First-principles data

With r²SCAN+rVV10, we obtain for Ba3Te2Se [Immm, no. 71] an electron density of states mass of 0.92 m_e, an effective density of conduction states at 300 K of 2.2e+19 per cm³, a distance to the next conduction band of 0.43 eV, a hole mass of 0.69 m_e, a hole density of states mass of 0.87 m_e and an effective density of valence states at 300 K of 2.1e+19 per cm³.

With r²SCAN+rVV10, we obtain for Ga2AsSe4 [P4/nnc] a nearest neighbours (Ga–Se) of 2.41 Å and a nearest neighbours (As–As) of 2.70 Å.

Calculations on Ca2CuO3 [Immm, no. 71] with r2SCAN meta-GGA yield a mean spins with what they induce (Cu) of 0.58 μB.

Calculations on MgInMoF6 [P-31c, no. 163] with r²SCAN+U yield a log moment slope with log volume of 0.01 and a hydrostatic bulk modulus of 34.9 GPa.

With r2SCAN meta-GGA, we obtain for Ru2P [P-62m, no. 189] a formation energy of -0.4 eV/atom.

With r2SCAN meta-GGA, we obtain for Ta2Nb2C3 [C2/m] a formation energy of -0.7 eV/atom.

Calculations on RaYCuFeO5 [P4mm, no. 99] with HSE06 hybrid DFT yield a theoretical least direct gap of 3.19 eV and a theoretical band gap with spin-orbit coupling of 2.61 eV.

Calculations on NiRh6Pt [P4/mmm, no. 123] with r2SCAN meta-GGA yield a nearest neighbours (Ni–Rh) of 2.64 Å, a nearest neighbours (Rh–Rh) of 2.64 Å and a nearest neighbours (Rh–Pt) of 2.68 Å.

Calculations on Fe3RuIr4 [Pmma, no. 51] with r2SCAN meta-GGA yield a states at the Fermi level per eV per atom of its element (Fe 3d) of 0.58, a states at the Fermi level per eV per atom of its element (Ru 4d) of 1.04 and a states at the Fermi level per eV per atom of its element (Ir 5d) of 0.56.

Calculations on Ce2PH4 [R-3m] with r2SCAN meta-GGA yield a states at the Fermi level per eV per atom of its element (Ce 5d) of 0.059, a states at the Fermi level per eV per atom of its element (Ce 4f) of 2.19, a states at the Fermi level per eV per atom of its element (P 3p) of 0.076 and a states at the Fermi level per eV per atom of its element (H 1s) of 0.005.

Calculations on Sr4Pd2Ag3 [C2/m, no. 12] with r2SCAN meta-GGA yield an absorption of a small sphere in water (400 to 700 nm) of 40 μm²/μm³ and an absorption of a small sphere in water (700 to 1350 nm) of 6.8 μm²/μm³.

Calculations on LaPt4In4 [P63/mmc, no. 194] with r2SCAN meta-GGA yield a mean Bader charge (La) of 1.64 e, a mean Bader charge (Pt) of -1.11 e and a mean Bader charge (In) of 0.70 e.

Calculations on PbMnSn2Cl8 [P-1, no. 2] with r²SCAN+U+rVV10 yield a formation energy of -1.3 eV/atom.

With r²SCAN+rVV10, we obtain for Rb2B2Se7 [C2/c, no. 15] a volume of 27 Å³/atom. As measured, it has a volume of 27.76 Å³/atom (diffraction).

With r2SCAN meta-GGA, we obtain for Sc6SbSe4 [Cmcm, no. 63] an electrons per atom (filled shells, Sc 3d) of 2.0, a band centre from the Fermi level (filled shells, Sc 3d) of -2.44 eV, an electrons per atom (filled shells, Sb 5s) of 1.5, a band centre from the Fermi level (filled shells, Sb 5s) of -10.15 eV, an electrons per atom (filled shells, Sb 5p) of 4.0 and a band centre from the Fermi level (filled shells, Sb 5p) of -3.35 eV.

Calculations on Ni2Au2In [P4/mbm, no. 127] with r2SCAN meta-GGA yield a field gradient Vzz (Ni) of -2.44 ×10²¹ V/m², a field gradient's asymmetry (Ni) of 0.85, a quadrupole coupling size (Ni) of 9.54 MHz, a highest NQR line (Ni) of 5.32 MHz, a field gradient Vzz (In) of 22.3 ×10²¹ V/m² and a field gradient's asymmetry (In) of 0.00.